Calculated properties

β-brass (ZnCu) in Pm3̄m; DFT-PBEsol; bulk modulus 136 GPa [experimental value: bulk modulus 116.2 GPa (from measured elastic constants)]
α-Li₃Sb; GLLB-SC; mean electron effective mass 0.31 electron masses
NaNbS2 in P63/mmc; DFT-PBEsol; elastic constant C33 143.8 GPa; elastic constant C44 43.90 GPa; Poisson's ratio (Hill average) 0.237; longitudinal speed of sound in a polycrystal 5.993 km/s; transverse speed of sound in a polycrystal 3.517 km/s; elastic Debye temperature 447.4 K
SnAuLi₂ in F4̄3m, at 4 GPa; PET-OMAD-S (machine-learned potential); shear modulus (Hill average) 26.77 GPa; Young's modulus (Hill average) 72.40 GPa; elastic constant C11 92.50 GPa; elastic constant C12 76.40 GPa; elastic constant C44 56.24 GPa; Poisson's ratio (Hill average) 0.352
In in I4/mmm, at 2 GPa; DFT (LDA); calculated band gap 0.00 eV [experimental value: In (I4/mmm) at ambient pressure: band gap 0 eV (a metal, no gap)]
Ti₂CS in P6₃/mmc, at 5 GPa; DFT (r2SCAN); density of states within about 0.2 eV of the Fermi level 0.246 states/eV per atom
BeZnS2 in P3m1; PET-OMAD-S (machine-learned potential); formation energy -0.92 eV per atom
InRbSe₂ in R3̄m; HSE06@PBE; calculated band gap 1.86 eV